Simulation summary

Task: estimate the OFR2 result for CrMnCa$_{2}$F$_{10}$ (P-1, No. 2) (pressurized to 6 GPa).
Answer: net magnetic moment 0.50 μB per atom

Q: What does PBEsol give for WCo$_{2}$Si$_{2}$ (I4/mmm, No. 139)?
A: The elastic constant C33 is 390.9 GPa, the elastic constant C44 is 72.94 GPa, the Poisson's ratio (Hill average) is 0.337, the longitudinal speed of sound in a polycrystal is 6.069 km/s, the transverse speed of sound in a polycrystal is 3.007 km/s and the elastic Debye temperature is 437.9 K.

Q: What does r2SCAN give for TiTaSi$_{3}$C$_{5}$ (Cm, No. 8) ([001] axis strained uniaxially by +1%)?
A: The longest distance from Ta to its first shell of neighbours is 2.081 Å and the mean transverse strain is -0.213 %.

Q: What does PBEsol give for AlLuH$_{6}$ (R-3m, No. 166) (pressurized to 8 GPa)?
A: The mean electron effective mass is 0.28 electron masses.

Q: What does r2SCAN give for MnNi5 (P-62m) (-2.25% biaxial strain in the (0001) plane) (remark: doubtful)?
A: The energy relative to the unstrained cell is 14.96 meV/atom and the mean in-plane stress, positive in tension is -10.25 GPa.

Task: estimate the rVV10 result for C18H12N4 (P-1) (remark: doubtful).
Answer: hole mass (harmonic mean over directions) 0.751 m_e

Task: estimate the PET-OMat-S (machine-learned potential) result for Al$_{6}$Rh$_{5}$Pt (Cmmm, No. 65).
Answer: volume 13.7 Å³ per atom

Q: What does MGGAC give for SnCaN₂ (P4/nmm, tetragonal) (on the lattice of CaZrN2)?
A: The median energy of the optical transitions is 6.417 eV.

Task: estimate the B3PW91 result for CdNaF$_{3}$ (R3c, No. 161) (constrained to the NaHgF$_{3}$ lattice).
Answer: theoretical band gap 5.65 eV

Task: estimate the PET-MAD-S 1.6 (machine-learned potential) result for Ag$_{2}$CuFr$_{3}$P$_{2}$ (C2/m, No. 12).
Answer: lowest optical phonon at the zone centre (negative if imaginary) 29.81 cm⁻¹

Task: estimate the HSE06 result for UTlF$_{6}$ (R-3, No. 148).
Answer: largest spin moment on one atom 0.856 μB

Q: What does r2SCAN give for LuLiCl$_{4}$ (I4$_{1}$/a, No. 88)?
A: The formation energy is -2.35 eV per atom.

Q: What does PBE+U give for TaLuEu$_{2}$O$_{6}$ (Fm-3m, No. 225)?
A: The net magnetic moment is 1.40 μB per atom.

Task: estimate the PBEsol result for Al$_{6}$Rh$_{2}$IrCo$_{2}$Ru (Fmm2, No. 42).
Answer: density of states within about 0.4 eV of the Fermi level 0.240 states/eV per atom, shear modulus (Hill average) 128.4 GPa, Young's modulus (Hill average) 320.9 GPa, highest zone-centre vibration of the computed cell 443.0 cm⁻¹, energy relative to the Pmm2 order with 33% unlike pairs -6.100 meV/atom and Poisson's ratio (Hill average) 0.249

Task: estimate the evGW0@r2SCAN result for In$_{8}$P$_{7}$Sb (P-4m2, No. 115) (constrained to the In$_{8}$As$_{7}$Sb lattice).
Answer: theoretical band gap 0.40 eV

Task: estimate the rVV10 result for C$_{9}$H$_{10}$P$_{2}$ (P2$_{1}$, No. 4) (remark: without LO-TO splitting).
Answer: highest zone-center phonon frequency 3130 cm⁻¹

Q: What does PBEsol give for NiAuSn (F-43m)?
A: The volume is 18.9 Å³ per atom.

Q: What does SOGGA give for GaMnCo$_{2}$ (Pm-3m, No. 221) (remark: doubtful: the result may owe much to the strain of another method's geometry)?
A: The net magnetic moment is 1.08 μB per atom.
In the lab, GaMnCo2 (L21 full Heusler (Cu2MnAl type), Fm-3m) shows a saturation moment per atom of 1.012 μB (magnetometry).

Task: estimate the r2SCAN result for InAg$_{2}$F$_{5}$ (Cmcm, No. 63) (under biaxial strain of -1% in the (010) plane) (remark: doubtful).
Answer: hole mass (harmonic mean over directions) 3.522 m_e

Task: estimate the PBEsol result for GaLiGeSe$_{4}$ (I-4, No. 82) (remark: without LO-TO splitting).
Answer: highest zone-center phonon frequency 336 cm⁻¹

Task: estimate the PBEsol result for CrAs$_{2}$ (Pnn2, No. 34).
Answer: net magnetic moment 0.00 μB per atom

Task: estimate the r2SCAN+D3(BJ) result for C$_{8}$H$_{7}$SbS$_{2}$ (P2$_{1}$, No. 4).
Answer: theoretical band gap 0.68 eV

Task: estimate the PET-MAD-S 1.6 (machine-learned potential) result for GaAgTe$_{2}$ (I4/mcm, No. 140).
Answer: formation energy -0.15 eV per atom
When GaAgTe2 (I-42d) is measured, the formation enthalpy is -140.2 kJ/mol.

Q: What does PBEsol give for a free-standing 2D crystal of Mo$_{3}$S$_{4}$Se$_{2}$?
A: The work function is 5.21 eV.